Compound	Symmetry	System	Theory	Remark	Result	experimental value
ScInN2	R-3m	-	DFT-PBEsol	-	elastic constant C13 98.38 GPa; elastic constant C33 350.1 GPa; elastic constant C44 86.95 GPa	-
Ti2Ga	P6_3/mmc	-	PET-OMat-S (machine-learned potential)	-	average volume per atom 16.2 Å³ per atom	volume 16.15 Å³/atom (diffraction)
PtAgCuAl	Pmmm	-	EAM (force field)	doubtful: it relaxed to a cell whose proportions differ from the given one's by over 8%	incompressibility 142 GPa	-
PdPtSbI	P3m1	-	DFT-r2SCAN	-	density of states within about 0.2 eV of the Fermi energy 0.431 states/eV per atom; ⟨vF⟩ 4.719 10⁵ m/s	-
In4AlN5	R3m	-	DFT (LDA)	-	calculated energy band gap 0.17 eV	-
SnSiO4	Cmmm	-1% biaxial strain in the (001) plane	GW (G₀W₀@PBEsol)	-	calculated energy band gap 4.37 eV	-
InBN2	P3m1	-	DFT (LDA)	without LO-TO splitting	highest Γ-point phonon frequency 1152 cm-1	-
Mn2HfTiO6	R3	-	LAK	-	calculated direct band gap 1.430 eV	-
Sn3Ge3P8	R3	-	revPBE+D3(BJ)	-	average volume per atom 20.1 Å³ per atom	-
Ga4AlIn3Sb8	R3m	-	DFT (LDA)	doubtful	elastic constant C44 21.42 GPa; Poisson's ratio from the Hill-averaged bulk and shear moduli 0.333; Vickers hardness predicted by an empirical model 2.920 GPa; longitudinal wave velocity of the polycrystalline aggregate 3.702 km s⁻¹; polycrystalline shear wave velocity 1.854 km s⁻¹; Debye temperature (elastic) 199.3 K	-
6H-silicon carbide	P6_3mc	-	DFT-r2SCAN	-	hole effective mass (harmonic mean over directions) 0.600 mₑ	hole mass 1 m_e (6H)
fresnoite (Ba2TiSi2O8)	-	-	DFT-r2SCAN	-	average volume per atom 14.7 Å³ per atom	volume 14.54 Å³/atom (diffraction)
pyrochlore cadmium osmate	-	uniaxially strained by -2% along [111]	DFT-r2SCAN	-	density of states within about 0.4 eV of the Fermi energy 0.544 states/eV per atom; strain energy per atom 3.999 meV atom⁻¹; uniaxial stress σ (positive in tension) -5.102 GPa	-
MgZnGa	I-4m2	constrained to the MgCdGa lattice	DFT-PBEsol	-	density of states within about 0.2 eV of the Fermi energy 0.461 states/eV per atom; ⟨vF⟩ 10.62 10⁵ m/s	-
Al3B3N5P	Amm2	-	DFT (LDA)	-	average volume per atom 11.0 Å³ per atom	-
NiVN2Br2	P-6m2	constrained to the FeVN2Br2 lattice	rev-vdW-DF2	-	mean nearest-neighbor separation 2.087 Å; Ni-site bond length averaged over the 6 nearest neighbours 2.513 Å	-